Task: estimate the DFT-r2SCAN result for monoclinic PtGeSb (P2₁/c).
Answer: D(E) averaged from about 0.4 eV below to about 0.4 eV above EF 0.125 states/eV per atom

Task: estimate the AM05 result for VMo4Sn (Cmmm).
Answer: D(E) averaged from about 0.4 eV below to about 0.4 eV above EF 0.934 states/eV per atom

Q: What does DFT (LDA) give for a neutral Ta vacancy defect (Va_{Ta}) (site 3 of 3) in tetragonal Ta₃V₄Sn (P4/mmm) (supercell of 32 atoms)?
A: The D(E) averaged from about 0.4 eV below to about 0.4 eV above EF is 1.230 states/eV per atom.

Task: estimate the rev-vdW-DF2 result for Cl substituting for Se (Cl_{Se}) (8-fold site) in orthorhombic Pd₃Se₂ (Cmcm) (on 1 of 12 sublattice sites).
Answer: D(E) averaged from about 0.4 eV below to about 0.4 eV above EF 0.617 states/eV per atom

Q: What does DFT-r2SCAN give for a neutral Ti vacancy defect (Vac_{Ti}) in tetragonal Ti₂Pt₂Pd (P4/mbm) (supercell of 30 atoms)?
A: The D(E) averaged from about 0.4 eV below to about 0.4 eV above EF is 0.670 states/eV per atom.

Task: estimate the DFT-PBEsol result for a sheet of InGa2V3C3Ge3.
Answer: D(E) averaged from about 0.4 eV below to about 0.4 eV above EF 0.512 states/eV per atom

Task: estimate the DFT-HSE06 result for Ba2GaAl (R3m).
Answer: D(E) averaged from about 0.4 eV below to about 0.4 eV above EF 0.619 states/eV per atom

Task: estimate the DFT-r2SCAN result for tetragonal Ti₅SbP₂ (I4/mcm).
Answer: D(E) averaged from about 0.4 eV below to about 0.4 eV above EF 0.617 states/eV per atom

Task: estimate the DFT-r2SCAN result for the neutral vanadium self-interstitial in tetragonal V₄AgTe₈ (I4̄m2) (supercell of 26 atoms).
Answer: D(E) averaged from about 0.4 eV below to about 0.4 eV above EF 0.541 states/eV per atom, electron spin polarization in an energy window around EF 55.70 %, total magnetic moment per cell 17.2 μ_B and maximum site-projected spin moment 2.520 μ_B

Task: estimate the DFT-PBEsol result for monoclinic Ta₂Nb₃Te₄ (Cm).
Answer: D(E) averaged from about 0.4 eV below to about 0.4 eV above EF 0.610 states/eV per atom, VRH shear modulus G 45.47 GPa, VRH Young's modulus 119.0 GPa, highest zone-center phonon frequency of the computed cell 240.3 cm⁻¹, isotropic Poisson ratio (VRH) 0.308 and longitudinal wave velocity of the polycrystalline aggregate 4.045 km/s

Task: estimate the DFT-r2SCAN result for O substituting for N (O_{N}) in orthorhombic SrCa₂ZnN (Pmmm) (on 1 of 6 sublattice sites).
Answer: D(E) averaged from about 0.4 eV below to about 0.4 eV above EF 0.630 states/eV per atom

Q: What does vdW-DF3-opt2 give for monoclinic Ir₂W₂PO₉ (Pm) (intermediate pair configuration)?
A: The D(E) averaged from about 0.4 eV below to about 0.4 eV above EF is 0.296 states/eV per atom.

Q: What does DFT-PBEsol give for hexagonal La₆Pt₄CuAuIn₆ (P6̄2m)?
A: The D(E) averaged from about 0.4 eV below to about 0.4 eV above EF is 0.586 states/eV per atom, the VRH shear modulus G is 35.83 GPa, the VRH Young's modulus is 95.06 GPa, the stiffness matrix element C11 is 129.8 GPa, the stiffness matrix element C12 is 56.85 GPa and the stiffness matrix element C13 is 81.69 GPa.

Q: What does DFT-HSE06 give for a neutral Mo antisite on the Te site (Mo_{Te}) (3-fold site) in monoclinic MoSn₃S₄Te₄ (Cm) (supercell of 24 atoms)?
A: The D(E) averaged from about 0.4 eV below to about 0.4 eV above EF is 0.271 states/eV per atom.

Q: What does HSE12s give for rhombohedral Ba₆IrPtAu₂ (R3)?
A: The D(E) averaged from about 0.4 eV below to about 0.4 eV above EF is 0.583 states/eV per atom.

Q: What does DFT-PBEsol give for a neutral Hf vacancy defect (Vac_{Hf}) in cubic HfMnIr₂ (Fm3̄m) (supercell of 32 atoms)?
A: The D(E) averaged from about 0.4 eV below to about 0.4 eV above EF is 0.533 states/eV per atom, the electron spin polarization in an energy window around EF is 59.92 %, the total magnetic moment per cell is 37.02 μ_B and the maximum site-projected spin moment is 3.860 μ_B.

Q: What does r2SCAN+SOC give for Zr substituting for V in Nb2VMo (F-43m) (1 in 8)?
A: The D(E) averaged from about 0.4 eV below to about 0.4 eV above EF is 1.187 states/eV per atom.

Task: estimate the HISS result for fluorite-type PtAl₂.
Answer: D(E) averaged from about 0.4 eV below to about 0.4 eV above EF 0.328 states/eV per atom

When V5S8 (C2/m) is measured, the ordered moment is 1.5 μB (for V, neutron diffraction).
Q: What does r2SCAN+D3(BJ) give for monoclinic V₅S₈ (C2/m)?
A: The D(E) averaged from about 0.4 eV below to about 0.4 eV above EF is 0.428 states/eV per atom, the electron spin polarization in an energy window around EF is 69.71 % and the maximum site-projected spin moment is 1.929 μ_B.

Q: What does DFT (LDA) give for hexagonal La₃NiAl₅ (P6̄2m)?
A: The D(E) averaged from about 0.4 eV below to about 0.4 eV above EF is 0.681 states/eV per atom.

Task: estimate the DFT (LDA) result for Ca substituting for Ba in BaNb4O6 (P4/mmm) (1 in 4).
Answer: D(E) averaged from about 0.4 eV below to about 0.4 eV above EF 0.283 states/eV per atom

Task: estimate the r2SCAN-L result for Hf substituting for Ti (site 5 of 5) in Ti7VSi8 (Pmmm) (14.3% Hf).
Answer: D(E) averaged from about 0.4 eV below to about 0.4 eV above EF 0.606 states/eV per atom

Q: What does DFT-PBEsol give for Ir substituting for Co in Ti2Rh2CoCuAl2 (P-4m2) (1 in 4)?
A: The D(E) averaged from about 0.4 eV below to about 0.4 eV above EF is 0.578 states/eV per atom, the electron spin polarization in an energy window around EF is 15.14 %, the total magnetic moment per cell is 4.517 μ_B and the maximum site-projected spin moment is 1.258 μ_B.

Task: estimate the DFT-r2SCAN result for Hf3Fe2In (P4/mmm).
Answer: D(E) averaged from about 0.4 eV below to about 0.4 eV above EF 0.508 states/eV per atom